When Sr8Te3SeH8 [C2/m] is calculated with PBEsol (remark: doubtful: it relaxed to a cell whose proportions differ from the given one's by over 8%), the electron effective mass is 0.39 m_e.
We ran r²SCAN on the (100) TiMo8 surface [C2/m] (thickness t = 18.0 Å) and found that its work function is 3.98 eV.
When the (100) lead metastannate surface [C2/m] (thickness t = 6.3 Å) is calculated with HSE06, the theoretical band gap is 3.95 eV. When bulk PbSnO3 (Fd-3m) is measured, the band gap is 2.8 eV (powder, UV-vis diffuse reflectance).
We ran r²SCAN on Mn5Fe2Ni3 [P4/mmm] (remark: doubtful: it relaxed to a cell whose proportions differ from the given one's by over 8%) and found that its volume is 12.7 Å³/atom.
When ordered AlP0.4Sb0.6 [Imm2] is calculated with HSE12s, the theoretical band gap is 1.26 eV.
When ScHfCoZn [P4mm] is calculated with r²SCAN, the density of states within about 0.4 eV of the Fermi level is 0.547 states/eV per atom and the spin polarisation near the Fermi level is 16.77 %.
When Zr replacing Mo in molybdenum monophosphide [P3m1] (1 in every 18 substituted) is calculated with r²SCAN+SOC (remark: doubtful: it includes the strain energy of another functional's geometry), the substitution energy is -0.82 eV.
When the (100) BaCuSi surface [P4/nmm] (thickness t = 10.4 Å) is calculated with PET-OMAD-S (machine-learned potential), the surface energy is 0.64 J/m2.
We ran PBEsol on a neutral Au monovacancy in La3Au2Cu4 [C2/m] (relative to the pure elements, supercell of 27 atoms) and found that its formation energy is 1.98 eV.
We ran r²SCAN+rVV10 on Hf substituting for Ti (site 2 of 2) in Th2S3-type Ti2O3 [Pnma] (1 in 16) and found that its substitution energy is -0.33 eV.
When Cs3RbAu4O4 [Imm2] is calculated with PBEsol, the formation energy is -0.84 eV/atom.
We ran HSE06 on the (11-20) surface of Ba2AuSi [R3m] (4.4 Å film) (remark: doubtful) and found that its density of states within about 0.2 eV of the Fermi level is 0.486 states/eV per atom.
When Rh replacing Zn in stannite copper zinc tin sulphide (1 in every 4 substituted) is calculated with r²SCAN (remark: doubtful: the run may have ended in a false, metastable or unconverged electronic or spin state), the lattice constant a is 5.463 Å, the lattice constant c is 10.62 Å, the mean distance from the doped site to its 4 nearest neighbours is 2.283 Å and the change in volume per atom is 0.013 %.
We ran r²SCAN+D3(BJ) on the (100) gallium monosulfide surface [Pnnm] (thickness t = 10.4 Å) and found that its theoretical smallest direct gap is 2.030 eV. Measurements on bulk GaS (P63/mmc) find a smallest direct gap of 2.83 eV (single crystal, 298 K, E0 reflection peak at zone centre, possibly excitonic, same for both polarizations).
When a neutral Cr vacancy in CuGaCr4S8 [F-43m] (28-atom cell) is calculated with HSE06 (remark: not the ground state), the theoretical widest gap near the Fermi level is 0.537 eV, the theoretical gap between filled and empty levels is 0.537 eV, the net spin moment of the cell is 18 μB and the largest spin moment on one atom is 3.048 μB.
When ordered Sn0.125Ge0.75Si0.125 [Cm] is calculated with r²SCAN, the theoretical gap between filled and empty levels is 0.000 eV.
We ran PBEsol on Mn replacing Mg in MgVO3 [Cmcm] (1 in every 6 substituted) and found that its substitution energy is 2.98 eV.
When Cd replacing Pd in La2CoPdC [P4/mmm] (1 in every 6 substituted) is calculated with LDA (remark: doubtful: it includes the strain energy of another functional's geometry), the substitution energy is 0.72 eV.
When PdAu3Cu2Sn8 [Pm] is calculated with PET-MAD-S 1.6 (machine-learned potential), the bulk modulus is 80 GPa.
We ran PBEsol on the (110) surface of OsRuP4 [P2/m] (12.6 Å film) and found that its work function is 5.03 eV.
We ran SevenNet-0 (machine-learned potential) on Mg4HgPbSe4Te2 [Cm] and found that its bulk modulus is 37 GPa.
When Ge replacing Al (4-fold site) in C2A [Ima2] (1 in every 8 substituted) is calculated with GW (G₀W₀@r²SCAN), the theoretical gap between filled and empty levels is 2.514 eV.
When MoRu3Al2 [P4/mmm] is calculated with MACE-MPA-0 (machine-learned potential), the volume is 14.0 Å³/atom.
We ran HSE06 on K2NaI3 [Immm] and found that its theoretical band gap is 4.67 eV.